Computed values

WC gives ordered Al0.75In0.25Sb (space group P-43m, no. 215) (remark: doubtful: it includes the strain energy of another functional's geometry) an alloy formation enthalpy from the F-43m parent compounds InSb and AlSb of 5.912 meV/atom. DFT (PBEsol) predicts that the (11-20) face of SnPbSeTe (space group R3m, no. 160) (6.7 Å film) (remark: doubtful: it includes the strain energy of another functional's geometry) has a specific surface energy of 0.43 J m⁻². HSEsol gives a 2D slab of ordered W0.5Mo0.5O2 (space group Cm, no. 8) (2 layers) a theoretical lowest direct band-gap energy E_dir of 2.334 eV. DFT (PBE) gives OsSr2H6 (space group Fm-3m, no. 225) an E_f of -0.57 eV/atom. DFT (PBEsol) predicts that the (110) face of ordered Ta0.5Nb0.5P (space group Pmm2, no. 25) (3.5 Å film) has a mean NN distance of 2.447 Å, a separation of the film's two opposite outermost atomic planes of 2.811 Å and a smallest interatomic separation of 2.425 Å. HSEsol predicts that a 2D slab of CdGeBr4Cl2 has an IP of 7.99 eV. DFT (PBEsol) gives Zn3Mg3S2Se4 (space group P-4m2, no. 115) a lattice parameter a of 4.017 Å and a cell length c of 17.15 Å. r2SCAN meta-GGA predicts that neutral interstitial H in ordered CdS0.5Se0.5 (space group R-3m, no. 166) (28-atom cell) has a largest displacement of a host atom of 0.328 Å. PBEsol+D3(BJ) predicts that a (110) film of NaI (about 11 Å thick) has a theoretical E_gap of 3.35 eV. DFT (PBEsol) gives the (010) face of MoW2Nb (space group Imm2, no. 44) (9.1 Å film) a theoretical E_gap of 0.00 eV. DFT (PBEsol) gives the (11-20) surface of AlB2-type NbB2 (space group P6/mmm) (6.2 Å film) (remark: doubtful) an electronic DOS in a window of about ±0.2 eV centered on the Fermi energy of 0.214 states/eV per atom. PET-OMAD-S (machine-learned potential) predicts that neutral interstitial Sn in ordered Si0.5Ge0.25Sn0.25 (space group P-4m2, no. 115) (under +2% of biaxial strain in the (001) plane, 32-atom cell, from the pure elements) has a formation energy of 2.52 eV. HSE03 predicts that NaAs (space group P212121, no. 19) has a theoretical lowest direct band-gap energy E_dir of 1.085 eV. DFT-LDA gives a 2D slab of 3R-MoS2 (space group R3m, no. 160) (4 layers) (remark: doubtful) an IP of 5.39 eV. In the lab, MoS2 (2H monolayer, P63/mmc) shows an ionisation energy of 6.02 eV (monolayer, UPS). DFT (PBEsol) predicts that the (010) face of Al5Cu4Ni (space group Cm, no. 8) (4.1 Å film) (remark: doubtful) has an electronic DOS in a window of about ±0.2 eV centered on the Fermi energy of 0.439 states/eV per atom. DFT (PBE) gives the (110) face of LaB6 (space group Pm-3m, no. 221) (5.9 Å film) a WF of 4.83 eV. When the (110) surface of LaB6 (Pm-3m) is measured, the work function is 2.5 eV (single crystal, (110) face, 298 K, clean, photoelectron spectroscopy).